Ge2HfO8Ti [#82] was studied in DFT (PBEsol), where its volume equals 9.8 Å³/atom.
CdF6Rb2 [#225] was studied in MS-PBEl, where its volume equals 20.4 Å³/atom.
Within PBEsol+D3(BJ), Sb2Sn2Te5 [#8] is found to have a volume of 30.5 Å³/atom.
Au2TaTi3 [#38] was studied in vdW-DF-cx, where its volume equals 16.8 Å³/atom.
N2Si [#205] (+2% uniaxial strain along [111]) was studied in r2SCAN meta-GGA, where its volume equals 7.4 Å³/atom.
LiRb2TeF [P4/mmm] was studied in SevenNet-l3i5 (machine-learned potential), where its volume equals 29.7 Å³/atom.
Within r2SCAN meta-GGA, AsInS3Se [#1] is found to have a volume of 27.4 Å³/atom.
Na2TaBiO6 [R3] was studied in PET-MAD-S 1.6 (machine-learned potential), where its volume equals 12.4 Å³/atom.
In the lab, SiS2 (I-42d) shows a volume of 21.34 Å³/atom (diffraction). HP1-silicon(IV) sulfide was studied in HSE06+D3, where its volume equals 23.9 Å³/atom.
Nb4NiPd3Ta4 [#107] (at 3 GPa) was studied in r2SCAN+SOC, where its volume equals 16.3 Å³/atom.
Within HSE06+D3(BJ), SSeTe2Zr2 [#156] (at 1 GPa) is found to have a volume of 24.7 Å³/atom.
Experiment gives Ga2Se2Te (I41md) a volume of 28.26 Å³/atom (diffraction). Ga2Se2Te [#71] was studied in r2SCAN+SOC, where its volume equals 25.0 Å³/atom.
Within DFT-LDA, AsMg2PSb2Si2 [#5] is found to have a volume of 25.2 Å³/atom.
In2NAs [Pmc21] was studied in r2SCAN-L, where its volume equals 21.5 Å³/atom.
BiF8Li5 [#12] was studied in DFT (PBEsol) (remark: doubtful: it relaxed to a cell whose proportions differ from the given one's by over 8%), where its volume equals 11.4 Å³/atom.
As measured, unstrained Zr3N4 (I-43d) has a volume of 10.94 Å³/atom (diffraction). cubic trizirconium tetranitride (-2% biaxial strain in the (001) plane) was studied in Hartree-Fock, where its volume equals 11.5 Å³/atom.
Cd2YZr [#123] was studied in PET-MAD-S 1.6 (machine-learned potential), where its volume equals 23.7 Å³/atom.
Within PET-OMat-S (machine-learned potential), InGa3P3Sb [P3m1] (at 3 GPa) is found to have a volume of 23.4 Å³/atom.
Within AM05+SOC, LiBiOSe [P4/nmm] (-1.5% biaxial strain in the (001) plane) is found to have a volume of 17.3 Å³/atom.
NbSi2Ti2 [#127] was studied in HSE12s+SOC, where its volume equals 15.1 Å³/atom.
Within DFT (PBEsol), AlMo3W2 [#123] is found to have a volume of 15.4 Å³/atom.
In the lab, unstrained Cs2I6Po (Fm-3m) shows a volume of 45.52 Å³/atom (diffraction). Cs2I6Po [#87] (+4.5% biaxial strain in the (001) plane) was studied in r2SCAN meta-GGA, where its volume equals 49.7 Å³/atom.
Within DFT (PBEsol), NiRhZn2 [#123] is found to have a volume of 12.4 Å³/atom.
aluminum monophosphide [#136] was studied in SevenNet-0 (machine-learned potential), where its volume equals 21.3 Å³/atom.
Sc2InAl2N5 [C2/m] (+2% biaxial strain in the (001) plane) was studied in PET-OMat-S (machine-learned potential), where its volume equals 10.9 Å³/atom.
CCuNTe [#186] was studied in r2SCAN meta-GGA, where its volume equals 23.3 Å³/atom.
Within PET-OMAD-S+D3(BJ) (machine-learned potential), AlCl6Cs2Li [#225] (+2.25% biaxial strain in the (111) plane) is found to have a volume of 24.3 Å³/atom.
Experiment gives unstrained TaNO (P21/c) a volume of 10.76 Å³/atom (diffraction). Within LC-ωPBE, TaNO [I41md] (-1.5% biaxial strain in the (001) plane) is found to have a volume of 12.7 Å³/atom.
Mg5STe4 [#82] was studied in DFT (PBEsol), where its volume equals 30.8 Å³/atom.
In experiments on unstrained AlN (P63mc), the volume is 10.43 Å³/atom (diffraction). Within r2SCAN+rVV10, cubic aluminium nitride [#216] (-2% uniaxial strain along [110]) is found to have a volume of 10.3 Å³/atom.
Within r2SCAN meta-GGA, LuMgNO [#123] (+1% biaxial strain in the (110) plane) is found to have a volume of 12.0 Å³/atom.
Ba4PSb3Zn2 [#8] was studied in r2SCAN meta-GGA, where its volume equals 34.3 Å³/atom.